Simulation summary

SrPbSe2 (R-3m), on the lattice of CaPbSe2
functional: LDA
lowest optical phonon at the zone centre (negative if imaginary): 80.16 cm⁻¹

rutile TiO2 (P42/mnm), -1% uniaxial strain along [100]
functional: HSE06
calculated band gap: 3.40 eV
observed: unstrained TiO2 (rutile, P42/mnm): band gap 3.0 eV (bulk)

ordered Sn₀.₆₂₅Ge₀.₃₇₅O (#8), P = 1 GPa
functional: LDA
hole mass (harmonic mean over directions): 0.904 m_e

SnSiNSb (#156)
functional: LDA
volume: 24.1 Å³ per atom

Heusler TiNi₂In, (001)-plane biaxial strain: -0.75%
functional: r²SCAN
density of states within about 0.2 eV of the Fermi level: 0.821 states/eV per atom
mean Fermi velocity: 2.989 10⁵ m/s
energy relative to the unstrained cell: 0.756 meV/atom
mean in-plane stress, positive in tension: -1.054 GPa

rock salt BaSe (#225), (001) plane strained biaxially by +2.4%, remaining dimensions unchanged
functional: HSE06
calculated smallest direct gap: 3.267 eV
observed: unstrained BaSe (NaCl structure, Fm-3m): smallest direct gap 3.66 eV (2 K, at X)

YScGa4N6 (Cm), +1.6% biaxial strain in the (100) plane
functional: r²SCAN
volume: 13.0 Å³ per atom

B₂NP (#187), P = 2 GPa
functional: r2SCAN+D3(BJ)
calculated smallest direct gap: 0.552 eV

ordered WGe₀.₂Si₁.₈ (#44)
functional: GGA-PBEsol
longest distance from W to its first shell of neighbours: 2.675 Å

ordered Zr₀.₂₅Hf₀.₇₅Si (#6), P = 2 GPa
functional: LDA
density of states within about 0.2 eV of the Fermi level: 0.224 states/eV per atom

GaAl₂As₂Bi (#156)
functional: PET-OMAD-S (machine-learned potential)
bulk modulus: 54 GPa

GaAl₂Sb₃ (#164)
functional: RPBE+D3+SOC
calculated band gap: 0.00 eV

RuCuAl₂ (#67)
functional: r²SCAN
longest distance from Cu to its first shell of neighbours: 2.884 Å

WMoO6, sheet, -1.2% biaxial strain in its plane
functional: GGA-PBE
calculated band gap: 0.00 eV

ScAsO₄ (#119), in the unit cell of ScSbO₄
functional: r²SCAN
mean distance to the nearest neighbour: 1.757 Å
mean distance from the As site to its 4 nearest neighbours: 1.703 Å

ScInAl2O6 (R3)
functional: GGA-PBEsol
mean electron effective mass: 0.42 electron masses

Na₃FeO₄ (#31), (001)-plane biaxial strain: -0.8%
functional: mBJ
net magnetic moment: 0.38 μB per atom

cubic Sb₂Pb₂O₇, +1% uniaxial strain parallel to [110]
functional: GGA-PBE
volume: 14.6 Å³ per atom
observed: unstrained Sb2Pb2O7 (Fd-3m): volume 12.78 Å³/atom (diffraction)

SrHfO₃ (#127), (110) plane strained biaxially by -4.5%, remaining dimensions unchanged
functional: GGA-PBEsol
mean in-plane stress, positive in tension: -25.19 GPa

Sr₂NI (#166)
functional: r²SCAN
volume: 27.1 Å³ per atom
observed: volume 26.69 Å³/atom (150 K, diffraction)

LuPO₄ (#14)
functional: GGA-PBEsol
calculated smallest direct gap: 5.618 eV
observed: LuPO4 (I41/amd): band gap 8.3 eV

InGa₂AlAs₄ (#6)
functional: GGA-PBEsol
mean electron effective mass: 0.04 electron masses

GeZrO4 (P21/m), +1% uniaxial strain along [010]
functional: HSE06@PBE
calculated band gap: 5.55 eV

Pb2FeTaO6 (Fm-3m), at 4 GPa
functional: GGA-PBE
net magnetic moment: 0.49 μB per atom